Calculated properties

KNbCl6 (potassium hexachloroniobate(V)) (space group F-43m), (001) plane strained biaxially by +1.6% by SevenNet-l3i5+D3(BJ) (machine-learned potential) (remark: without LO-TO splitting) => highest zone-center phonon frequency 359 cm⁻¹
PtSSe (space group C2/m), (001) plane strained biaxially by -0.8% by PBE+D3(BJ) => lattice constant a 11.30 Å, lattice constant b 3.646 Å, lattice constant c 6.378 Å, density 9.301 g/cm³, mean distance to the nearest neighbour 2.437 Å, shortest distance from Se to its first shell of neighbours 2.499 Å
CoAgGa2 (space group Amm2) by MACE-MPA-0 (machine-learned potential) => volume 17.0 Å³ per atom
HfWN2 (hafnium tungsten nitride) (space group P-6), (0001) plane strained biaxially by +0.8% by PBE => density of states within about 0.4 eV of the Fermi level 0.164 states/eV per atom, energy relative to the unstrained cell 2.737 meV/atom, mean in-plane stress, positive in tension 4.745 GPa
δ′-dititanium nitride, (001) plane strained biaxially by +1.5% by PBE => lattice constant a 4.211 Å, lattice constant c 8.794 Å, density 4.675 g/cm³, mean distance to the nearest neighbour 2.040 Å, shortest distance from N to its first shell of neighbours 2.040 Å, longest distance from N to its first shell of neighbours 2.111 Å [expt.: unstrained Ti2N (P42/mnm): density 4.913 g/cm³ (X-ray density); unstrained Ti2N (tetragonal ordered, I41/amd): a = 4.226, c = 8.452 Å (annealed at 800 K)]
H2CoO2 (space group P-3m1) by r2SCAN => spin polarisation near the Fermi level -100 %, largest spin moment on one atom 2.654 μB
Al2Te3 (aluminum telluride) (space group Cc) by vdW-DF-cx (remark: doubtful: it includes the strain energy of another functional's geometry) => formation energy -0.41 eV per atom [expt.: Al2Te3 (phase not stated): formation enthalpy -78 kcal/mol (298 K, combustion microbomb calorimetry)]
ZrRuN2 (zirconium ruthenium nitride) (space group R-3m), +3.6% shear deformation between [0001] and [1-100] by BLYP => energy relative to the unstrained cell 7.598 meV/atom, shear stress 6.043 GPa
wurtzite AlP (space group P63mc), +2% biaxial strain in the (0001) plane by PBEsol (remark: without LO-TO splitting) => highest zone-center phonon frequency 416 cm⁻¹
InGaScAlO6 (space group Cm) by PBE => shortest distance from O to its first shell of neighbours 1.825 Å, longest distance from O to its first shell of neighbours 2.226 Å
Hf2Zr2TiN5 (hafnium zirconium titanium nitride) (space group Immm) by r2SCAN => volume 11.4 Å³ per atom
Mo6SiAs (space group Pm-3) by r2SCAN (remark: doubtful: it includes the strain energy of another functional's geometry) => formation energy -0.18 eV per atom
TaWMo2 (space group P2/m) by PET-MAD-S 1.6 (machine-learned potential) => lowest optical phonon at the zone centre (negative if imaginary) 126.0 cm⁻¹
BaPbTi2O6 (barium lead titanium oxide) (space group I4/mmm), constrained to the SrPbTi2O6 lattice by PBE => mean distance to the nearest neighbour 2.137 Å, mean distance from the Ba site to its 12 nearest neighbours 2.792 Å
As2Se3 (arsenic triselenide), freestanding sheet by HSE06@PBE => calculated band gap 2.13 eV
SnSSe, freestanding sheet, +2.25% in-plane uniaxial strain perpendicular to the shortest lattice vector, other dimensions fixed by rev-vdW-DF2 => hole mass (harmonic mean over directions) 0.385 m_e, energy relative to the unstrained cell 3.994 meV/atom, uniaxial stress, positive in tension 1.334 N/m
HgCdSeTe (space group R3m), constrained to the HgZnSeTe lattice by PBE (remark: doubtful) => elastic constant C44 7.52 GPa, Poisson's ratio (Hill average) 0.433, longitudinal speed of sound in a polycrystal 3.190 km/s, transverse speed of sound in a polycrystal 1.097 km/s, elastic Debye temperature 119.5 K
Mg-Cd compound Mg2Cd (space group Fm-3m) by PBEsol => formation energy 0.04 eV per atom
HfZrN2 (hafnium zirconium nitride) (space group P4/mmm), under uniaxial strain of -0.5% in the [110] direction by PBE => mean transverse strain 0.088 %
MoCrSi2 (molybdenum chromium silicide) (space group P21), (100) plane strained biaxially by +0.8% by r2SCAN => density of states within about 0.2 eV of the Fermi level 0.837 states/eV per atom, energy relative to the unstrained cell 2.404 meV/atom, mean in-plane stress, positive in tension 3.413 GPa
Al2SeS (space group R3m) by LDA => mean electron effective mass 0.44 electron masses
MoW3S8 (molybdenum tungsten sulfide) (space group Imm2), -3% equibiaxial strain in (010), other strain components zero by LDA => calculated band gap 0.69 eV [expt.: Mo0.25W0.75S2 (alloy, P63/mmc): optical gap 1.9 eV (1 layer, reflectance contrast at room temperature)]
K2LiVS4 (potassium lithium vanadium sulfide) (space group Fddd) by r2SCAN => formation energy -1.38 eV per atom
Pb3WS6 (lead tungsten sulfide) (space group Fm-3m) by PBE => calculated band gap 0.00 eV